Simulation summary

## Lu2OS2 (P21/c), at 2.5 GPa
r²SCAN results
mean electron mass: 1.70 electron masses

## Ag2ZrWO6 (R3)
GGA-PBEsol results
mean electron mass: 1.07 electron masses

## YGaI2Cl2 (P-1), +2% biaxial strain in the (001) plane, other dimensions held
vdW-DF results
remark: doubtful
mean electron mass: 1.39 electron masses

## C16Cl8N2 (P-1)
optB86b-vdW results
mean electron mass: 3.72 electron masses

## InBN2 (R3m)
HSE results
mean electron mass: 0.24 electron masses

## CIN (R3m)
TASK results
remark: doubtful
mean electron mass: 0.92 electron masses

## Be2Mg3Se2Te3 (R3m), same cell size and shape as Be2Cd3Se2Te3
r²SCAN results
mean electron mass: 0.24 electron masses

## LiGaSnSe4 (I-4)
vdW-DF results
mean electron mass: 0.26 electron masses

## Ga7N2P5 (I-4m2)
SG4 results
mean electron mass: 0.08 electron masses

## Ga3AlSe2S2 (P3m1)
HSEsol results
mean electron mass: 0.51 electron masses

## BaSrPb2S4 (P2/m)
GGA-PBEsol results
mean electron mass: 0.27 electron masses

## C3H12GaN (R3m), at 6 GPa
rVV10 results
remark: doubtful
mean electron mass: 1.64 electron masses

## 2H-gallium(III) arsenide, [0001], [1-100] shear strain component = +1.8%
PBEsol+D3(BJ) results
mean electron mass: 0.04 electron masses
lab value: unstrained GaAs (phase not stated): electron mass 0.067 m_e (zone centre)

## open-framework Si (Si24) (Cmcm), -0.8% uniaxial strain along [001]
MS0 results
mean electron mass: 0.32 electron masses
lab value: unstrained Si (Fd-3m): electron mass 0.191 mₑ (the transverse mass)

## CaVI4 (P2/m)
r²SCAN+D3(BJ) results
remark: doubtful
mean electron mass: 1.24 electron masses

## SrHgGeSe4 (Ama2), at 1 GPa
r²SCAN results
mean electron mass: 0.46 electron masses